crystal	symmetry	case	theory	remark	result	experiment
(0001) Sc₂Ag₂Zn₁₅ surface	R3̄m	-	r2SCAN	on the ScZn3 side of (0001), next to Sc and Zn	CH₄ dissociated-state energy with the fragments next to each other (r2SCAN meta-GGA) -0.11 eV	-
brizziite (NaSbO₃)	-	spin-paired calculation	r2SCAN	-	mean atomic volume 13.0 A^3/atom	NaSbO3 (R-3): volume = 12.92 Å³/atom (diffraction)
La₂Zr₃Ge₄	Pnma	-	r2SCAN	-	magnetization M 0.20 μ_B/atom	-
Ga₂Al₄O₉	C2/m	-	HSE06	-	calculated bandgap energy 5.51 eV	-
Hf₂SnC MAX phase	P6₃/mmc	-	r2SCAN	-	modulus of elasticity in shear 94 GPa; modulus of elasticity 232 GPa	Young's modulus = 237 GPa (211 MAX phase)
ScInTe₂	R3̄m	-	r2SCAN	-	ρ 5.59 g/cm³; energy relative to competing phases 25 meV per atom; crystal binding energy relative to isolated atoms 3.74 eV per atom; electronic density of states at the Fermi level N(EF) 0.10 per eV per atom	-
Li2La2Co15	R-3m	-	r2SCAN	-	ρ 7.66 g/cm³; energy relative to competing phases 43 meV per atom; crystal binding energy relative to isolated atoms 4.28 eV per atom; electronic density of states at the Fermi level N(EF) 0.77 per eV per atom	-
CaZrN₂	R3̄m	-	the study of doping limits (r2SCAN, against HSE06's band edges)	-	n-type doping limit below the conduction band minimum -1.07 eV; p-type pinning level E_pin − E_VBM 0.55 eV; lower of the two doping limits, each measured into the gap from its band edge -1.07 eV	-